DFT results

| crystal | symmetry | system | theory | remark | result | observed |
|---|---|---|---|---|---|---|
| kesterite Cu2GeS4Zn | - | +3% biaxial strain in the (100) plane | r²SCAN+rVV10 | - | calculated min. direct gap 0.903 eV | unstrained Cu2GeS4Zn (I-4): band gap = 2.25 eV (single crystal, spectroscopic ellipsometry at room temperature) |
| As2O7Zn2 | C2/m | at 15 GPa | DFT-HSE06 | - | calculated min. direct gap 5.256 eV | - |
| NaRb2TlBr6 | R-3 | - | DD-PBE0 | - | calculated min. direct gap 3.250 eV | - |
| CaI4Sr | P2/m | +2% biaxial strain in the (100) plane, other dimensions held | DFT (LDA) | - | calculated min. direct gap 3.490 eV | - |
| α-H2Mg | P4_2/mnm | at 4.5 GPa | DFT-HSE06 | - | calculated min. direct gap 6.088 eV | - |
| BrClNa2 | R-3m | - | DFT (LDA) | - | calculated min. direct gap 4.276 eV | - |
| Ca4Bi2O | I4/mmm | +6.75% shear strain between [001] and [110] | PBE0 | - | calculated min. direct gap 2.376 eV | - |
| SrCaSi | P42/mmc | - | WC | doubtful: the gap is so narrow that the bands may be crossed or inverted | calculated min. direct gap 0.129 eV | - |
| HgS | Pmmn | on the lattice of HgSe | DFT-PBEsol | - | calculated min. direct gap 0.155 eV | unstrained HgS (P3221): band gap = 2.0 eV |
| Ba4AsP11 | P1 | - | DSH | - | calculated min. direct gap 2.288 eV | - |
| AsF4 | P1 | at 4.5 GPa | DD-r²SCANH+SOC | - | calculated min. direct gap 9.038 eV | - |
| Ge2Mg3O8Zn | P-3m1 | - | DFT-r2SCAN | - | calculated min. direct gap 3.871 eV | - |
| Ba3SSe2 | P-3m1 | on the lattice of Pb3SSe2 | DFT-HSE06 | - | calculated min. direct gap 2.486 eV | - |
| CsHF | C2/m | at 4.5 GPa | DD-RSH-CAM | - | calculated min. direct gap 10.46 eV | - |
| S6Sn2Ti | C2/m | - | DFT-HSE06 | - | calculated min. direct gap 1.236 eV; reciprocal of the direction-averaged inverse hole effective mass 0.525 mₑ | - |
| AlGe2Sb | I-42d | -0.8% biaxial strain in the (001) plane | HISS | - | calculated min. direct gap 1.182 eV; strain energy per atom 1.208 meV atom⁻¹; average in-plane stress (σxx + σyy)/2 (tensile > 0) -0.941 GPa | - |
| In2N3Sc | P-3m1 | - | r²SCAN+rVV10 | - | calculated min. direct gap 1.650 eV | - |
| As3Ga4P | Pm | - | r²SCAN0 | - | calculated min. direct gap 2.437 eV | As3Ga4P (alloy, F-43m): band gap = 1.72 eV (film, photoluminescence) |
| AlO3Y | Imma | -1% uniaxial strain along [100] | DFT-PBEsol | - | calculated min. direct gap 4.371 eV | - |
| F6GaRh | R-3 | - | DFT-PBEsol | - | calculated min. direct gap 1.552 eV | - |
| Rb6H4IBr | C2/m | on the lattice of Cs6H4IBr | DFT-PBEsol | - | calculated min. direct gap 2.974 eV | - |
| ZnCdN12 | P1 | - | DFT-HSE06 | - | calculated min. direct gap 4.290 eV | - |
| InGaS2 | Cm | on the lattice of InGaSe2 | HSEsol | - | calculated min. direct gap 2.136 eV | - |
| CdCu2S2Se2Sn | C2 | - | M06-2X | - | calculated min. direct gap 3.682 eV | - |